Calculated properties

At the PBE+D4 level, a sheet of gamma-GaSe (R3m) (1 layer) shows a calculated minimum direct band gap of 2.123 eV. In experiments on GaSe (R3m), the band gap is 3.5 eV (film, doped, 1 layer, 77 K, Scanning tunnelling spectroscopy).
At the revPBE level, the (11-20) surface of SnInPd (No. 156) (8.6-Å-thick slab) (remark: doubtful) shows a DOS within ~0.2 eV of EF of 0.471 states/eV per atom.
At the optB86b-vdW level, SnGeSbGaTe5 (No. 156) (remark: doubtful: it includes the strain energy of another functional's geometry) shows an energy of mixing ΔE_mix (reference states: Ge2SbGaTe5 and Sn2SbGaTe5, both in space group P3m1) of 2.974 meV atom⁻¹.
At the WC level, the (0001) surface of rhombohedral Sb (R-3m) (11.0 Å film) (remark: doubtful: it includes the strain energy of another functional's geometry) shows a surface energy γ of 0.27 J/m2.
At the LDA (VWN) level, the (110) surface of B1 rubidium hydride (8.4-Å-thick slab) shows a calculated E_gap of 2.20 eV. When bulk RbH (Fm-3m) is measured, the band gap is 4.91 eV (powder, optical transmission).
According to DFT (PBEsol), GaIn4P4As (No. 8) has a smallest interatomic separation of 2.364 Å.
According to PBE+D3(BJ), skippenite (Bi2Se2Te) (No. 166) has a V/N of 29.8 Å³/atom. When it is measured, the volume is 29.43 Å³/atom (diffraction).
At the PBE+D3 level, the (11-20) surface of gallium(III) oxide (No. 148) (5.1-Å-thick slab) shows an electron affinity (EA) of 5.08 eV. Experiment gives Ga2O3 (β) an electron affinity of 4 eV (bulk).
At the DFT (PBEsol) level, the (11-20) surface of RuIr (P-6m2) (5.5 Å film) shows a DOS within ~0.2 eV of EF of 1.622 states/eV per atom.
According to DFT-LDA, I substituting for Se in WSeTe (P-6m2) (1 in 8) has a calculated widest DOS gap near the Fermi level EF of 0.387 eV and a calculated highest occupied to lowest unoccupied eigenvalue gap of 0.000 eV.
According to DFT (PBEsol), SnHfSiGeO8 (No. 119) has a K0 of 211 GPa.
At the PET-MAD-S 1.6 (machine-learned potential) level, ZnHg3Se2S2 (No. 6) shows a G_Hill of 16.07 GPa, a polycrystalline Young's modulus (Hill) of 43.82 GPa, a highest Gamma-point phonon wavenumber of the calculated cell of 276.2 1/cm, a Poisson's ratio νH in the Hill approximation of 0.363, a vL (polycrystal) of 3.248 km/s and a transverse elastic wave velocity in the polycrystal of 1.507 km/s.
According to RPBE, the As_Ge defect (next to 2 Ge and 8 Mo) in Mo5Ge3 (No. 140) (8.33% As doping) has a DOS within ~0.4 eV of EF of 0.704 states/eV per atom.
According to HSEsol, the (11-20) surface of SnSi5 (No. 156) (5.9 Å film with H-terminated surfaces) has a calculated minimum direct band gap of 2.071 eV.
According to DFT (PBEsol), the (001) surface of θ-aluminum oxide (21.9-Å-thick slab) has an electron affinity (EA) of 3.76 eV. As measured, Al2O3 (amorphous) has an electron affinity of 3 eV.
According to DFT (PBE), the (100) surface of IrSbS (Pmn21) (3.8 Å film) has a calculated E_gap of 0.33 eV.
According to HSE06@PBE, the (10-10) surface of B4 magnesium selenide (18.3-Å-thick slab) has an electron affinity (EA) of 3.33 eV.
At the DFT (PBEsol) level, the Cl_O defect (6-fold site) in RuHfSr2O6 (No. 87) (8.33% Cl doping) (remark: doubtful: the average over energy may be far from the value at the Fermi level itself, and can even change the other way) shows a DOS within ~0.4 eV of EF of 0.338 states/eV per atom and a degree of spin polarisation around EF of -62.96 %.
According to DFT-LDA, the (110) surface of MnNiO2 (P4/mmm) (8.7 Å film) (remark: not the ground state; doubtful) has a net magnetization of 1.46 μ_B/atom.
According to PET-OMat-S+D3(BJ) (machine-learned potential), the S_I defect (next to 2 Cd) in MgCdBr2I2 (No. 25) (sublattice concentration 1/8) has a substitutional energy of 1.73 eV.
At the rev-vdW-DF2 level, the neutral V_Te defect in palladium ditelluride (No. 205) (24 atoms/cell) shows an average outward relaxation of the first-neighbor shell around the defect of -0.016 Å and a largest displacement of a host atom of 0.256 Å.
According to EAM (force field), the (100) surface of Mo2W2Ta (No. 12) (19.4-Å-thick slab) has a surface energy γ of 2.92 J/m2.
According to vdW-DF-cx, Ta2Se3S2 (No. 12) has a DOS within ~0.4 eV of EF of 0.285 states/eV per atom.
According to DFT (PBEsol), zincblende indium phosphide (No. 216) has a lattice parameter a of 5.879 Å, a ρ of 4.766 g/cm³, a mean distance to the closest neighbouring atom of 2.546 Å and a mean bond length at the In site for 4-fold coordination of 2.546 Å. As measured, it has a = 5.869 Å (sphalerite, 291.15 K) and a density of 4.787 g/cm³ (300 K).